DFT results

PBE predicts that cubic Na3SbSe4 (+2.4% (001) biaxial strain) has a calculated band gap of 0.99 eV. HSE06 predicts that Zr2SiPb [Pmn2_1, #31] (uniaxial strain ∥ [010]: -3%) (remark: doubtful: the step to a band edge, which was taken from another method's bands, may not hold here) has a calculated band gap of 0.00 eV. PBE0 predicts that SnSi9 [I-4m2, #119] has a calculated band gap of 1.50 eV. r²SCAN predicts that TaWMoSi6 [Cm] has a calculated band gap of 0.00 eV. PBE predicts that LuYOsAu [F-43m, #216] has a calculated band gap of 0.00 eV. r²SCAN predicts that Ba2BiTaO6 [C2/m] has a calculated band gap of 2.75 eV. When Ba2BiTaO6 (R-3) is measured, the band gap is 3.2 eV (film, 40 nm, optical absorption). PBEsol gives FeZnO2 [C2/m, #12] (with the lattice vectors of FeNiO2) a calculated band gap of 0.00 eV. LDA gives Bi2RuVO6 [P4/mmm] a calculated band gap of 0.00 eV. PBE+SOC gives NiAs-type SnCu a calculated band gap of 0.00 eV. PBE predicts that SbFeO3 [R3c, #161] has a calculated band gap of 1.05 eV. SCAN predicts that TaNbAsP [Imm2] (-3.6% biaxial strain in the (010) plane) has a calculated band gap of 0.00 eV. LDA gives Zn2SeTe [Pmc2_1, #26] (Pm atomic arrangement with 67% mixed pairs) a calculated band gap of 1.05 eV. Experimentally, ZnSe0.5Te0.5 (alloy, F-43m) has a band gap of 2.12 eV. LDA gives WS2 [P63/mmc] (+3.6% biaxial strain in the (0001) plane) a calculated band gap of 0.51 eV. When unstrained WS2 (2H, P63/mmc) is measured, the band gap is 1.35 eV. optB88-vdW predicts that YScInN3 [P3m1, #156] has a calculated band gap of 1.24 eV. PBEsol predicts that SrCaTiMnO6 [Pmmm, #47] (+0.75% (001) biaxial strain) has a calculated band gap of 0.00 eV. LDA gives Cs2CdPbI6 [Fm-3m] a calculated band gap of 0.91 eV. PBE0 predicts that TiF2Cl2 [Cmmm, #65] (+1% (010) biaxial strain) has a calculated band gap of 3.36 eV. PBE predicts that CuGeSe2 [P4mm, #99] has a calculated band gap of 0.00 eV. GW (G₀W₀@PBE) gives rutile HfO2 [P42/mnm] (+1.6% biaxial strain in the (001) plane) a calculated band gap of 5.65 eV. In the lab, unstrained HfO2 (P21/c) shows a band gap of 5.9 eV. GW (G₀W₀@PBEsol) gives orthorhombic BaI2 [Pnma, #62] (uniaxial strain ∥ [100]: +2.25%) a calculated band gap of 5.02 eV. PBEsol gives Al3As2Sb [I-4m2, #119] a calculated band gap of 1.08 eV. LDA predicts that InGaAs2 [P3m1] has a calculated band gap of 0.00 eV. In experiments on Ga0.5In0.5As (alloy, F-43m), the band gap is 0.72 eV (polycrystal, 300 K, direct, n = 5e16 to 2.5e18 cm-3, photoconductivity). PBE+D3(BJ) predicts that Bi3Te2O [P-3m1, #164] has a calculated band gap of 0.00 eV. PBE predicts that MoRu2Al [Fm-3m, #225] (at p = 6 GPa) has a calculated band gap of 0.00 eV. GW (G₀W₀@PBE) predicts that AlB2N3 [Fmm2, #42] has a calculated band gap of 4.33 eV. TPSS predicts that chalcopyrite AgGaS2 [I-42d] has a calculated band gap of 1.24 eV. Experimentally, it has a band gap of 2.64 eV (chalcopyrite, 298 K, direct). PBEsol gives In3Ga5P8 [Pm, #6] a calculated band gap of 1.05 eV. HSE06@PBE gives Mg2SnGeO6 [R3] (+6.75% shear strain between [1-100] and [0001]) a calculated band gap of 5.15 eV. PBEsol gives Pb2TiSnO6 [I4mm, #107] (uniaxial strain ∥ [100]: -1%) a calculated band gap of 2.43 eV. B3LYP gives Ga2AlInO6 [Cm] a calculated band gap of 4.19 eV. PBEsol gives CdCo6Ge6 [P6/mmm, #191] a calculated band gap of 0.00 eV. r2SCAN+D3(BJ)-ATM predicts that lisitsynite (KBSi2O6) (at p = 4.5 GPa) has a calculated band gap of 6.57 eV.